DFT results

tetragonal InGa in P4/mmm, No. 123 / PBEsol / bulk modulus 51 GPa
cubic BaSr3Sc2Ta2O12 in Pn-3, No. 201 / r2SCAN / bulk modulus 165 GPa
sinoite (disilicon dinitride oxide) / r2SCAN / bulk modulus 136 GPa
monoclinic BaSrPH in P21/c, No. 14 / r2SCAN+rVV10 / bulk modulus 36 GPa
monoclinic Cs8AuTl6In5 in C2/c, No. 15 / r2SCAN+rVV10 / bulk modulus 13 GPa
zinc-blende beryllium sulphide in F-43m, No. 216 / r2SCAN / bulk modulus 97 GPa; vs measured: bulk modulus = 105 GPa
cubic Ni6PtO8 in Fm-3m, No. 225 / r2SCAN+U+rVV10 / bulk modulus 183 GPa
trigonal Li5B4 in P-3m1, No. 164 / r2SCAN / bulk modulus 33 GPa
orthorhombic Zr2RhIrGeTe in Pmm2, No. 25 / r2SCAN / bulk modulus 154 GPa
hexagonal sodium magnesium phosphate in P63, No. 173 / PBEsol / bulk modulus 38 GPa
tetragonal Li2ZnGeSe4 in I-4, No. 82 / PBEsol / bulk modulus 38 GPa
tetragonal AgCdGaSiP2S2 in P-421m, No. 113 / r2SCAN / bulk modulus 71 GPa
monoclinic InZr2Te4 in P2/m, No. 10 / r2SCAN+rVV10 / bulk modulus 29 GPa
AuSi3C4As in P3m1 / r2SCAN / bulk modulus 191 GPa
Mg30NiCrO32 in P4/mmm / r2SCAN+U / bulk modulus 166 GPa
Li2CN2 in I4/mmm / r2SCAN / bulk modulus 53 GPa
HfTa5C3 in P31m / r2SCAN / bulk modulus 250 GPa
rhombohedral B8AsP in R3m, No. 160 / r2SCAN+rVV10 / bulk modulus 186 GPa
Sr3PbHf4Ge4O20 in P-1 / r2SCAN / bulk modulus 112 GPa
rhombohedral V2Al2C in R-3m, No. 166 / r2SCAN / bulk modulus 159 GPa
cubic Ba2TaNbO6 in Fm-3m, No. 225 / r2SCAN+rVV10 / bulk modulus 194 GPa
rhombohedral ScTaBe7 in R-3m, No. 166 / r2SCAN / bulk modulus 129 GPa
MnPtAs in F-43m / r2SCAN / bulk modulus 126 GPa
monoclinic CdBe2Te3 in Cc, No. 9 / r2SCAN+rVV10 / bulk modulus 54 GPa